When MgZnO2 [P4/mmm] (-3% uniaxial strain parallel to [100]) is calculated with DFT (PBEsol), the c is 4.285 angstrom, the theoretical density is 5.362 g cm⁻³, the average nearest-neighbor distance is 2.098 angstrom, the distance from magnesium to the closest atom in its first coordination shell is 2.098 angstrom, the longest center-to-vertex distance in the Mg coordination polyhedron is 2.142 angstrom and the mean strain normal to the load axis is 0.785 %.

We ran DFT (PBEsol) on PbHf2SiO8 [Pm] (constrained to the TiHf2SiO8 lattice) and found that its conduction-band effective mass is 0.57 m0.

We ran DFT (PBE) on rutile germanium oxide [P42/mnm] (-1% isotropic strain within the (100) plane) and found that its static dielectric constant ε_0 is 15.1. Experiment gives unstrained GeO2 (P42/mnm) a static permittivity of 14.5 (single crystal, in the basal plane, infrared reflectance).

We ran MACE-MPA-0 (machine-learned potential) on NbMoV2O8 [Pmmm] and found that its lowest Γ-point phonon frequency excluding acoustic modes (imaginary reported as negative) is -210.5 cm-1.

We ran DFT (r2SCAN) on indium gallium zinc oxide [R3m] (-1.5% uniaxial strain parallel to [0001]) and found that its average volume per atom is 11.6 Å³/atom.

When Pb2SSe [P4/mmm] (-2.4% biaxial strain in the (001) plane) is calculated with DFT (PBE), the average volume per atom is 27.4 Å³/atom.

When BaMo6S8 [R-3] (under biaxial strain of -1.5% in the (0001) plane, other dimensions fixed) is calculated with DFT (PBEsol), the electronic DOS in a window of about ±0.4 eV centered on the Fermi energy is 0.518 states/eV per atom, the energy difference ΔE with respect to the unstrained lattice is 3.985 meV/atom and the mean in-plane stress σ_∥ (positive = tensile) is -2.518 GPa.

We ran HSE03 on Bi2RuFeO6 [C2/m] and found that its total magnetic moment per atom is 0.60 Bohr magnetons per atom.

When MgCdZn2Se4 [Pm] is calculated with PBE+D3(BJ), the computed minimum direct energy gap is 1.323 eV.

When MnS [Fm-3m] is calculated with DFT (LDA), the total magnetic moment per atom is 1.78 Bohr magnetons per atom.

When ZrPtS4 [C2/m] (uniaxially strained by +1.6% along [001], zero transverse strain) is calculated with PET-OMAD-S+D3(BJ) (machine-learned potential), the energy difference ΔE with respect to the unstrained lattice is 1.737 meV/atom and the σ (uniaxial, tension positive) is 1.707 GPa.

We ran DFT (PBE) on caesium magnesium fluoride [Pm-3m] (+2.4% isotropic strain within the (001) plane) and found that its average volume per atom is 16.0 Å³/atom.

When iron diboride [Pnma] (-1% isotropic strain within the (010) plane) is calculated with GW (G₀W₀@PBE), the computed minimum direct energy gap is 0.748 eV.

When LaSi2NbO8 [I-4m2] (+0.75% isotropic strain within the (001) plane) is calculated with DFT (PBE), the average volume per atom is 12.3 Å³/atom.

We ran HSEsol on beta-Li3PO4 [Pmn21] and found that its computed minimum direct energy gap is 7.981 eV. Experiment gives Li3PO4 (Pnma) an optical gap of 8.16 eV (single crystal, 293 K, optical absorption edge at K = 100 cm-1).

We ran GFN1-xTB (tight binding) on SiGe [R-3m] and found that its average volume per atom is 23.0 Å³/atom.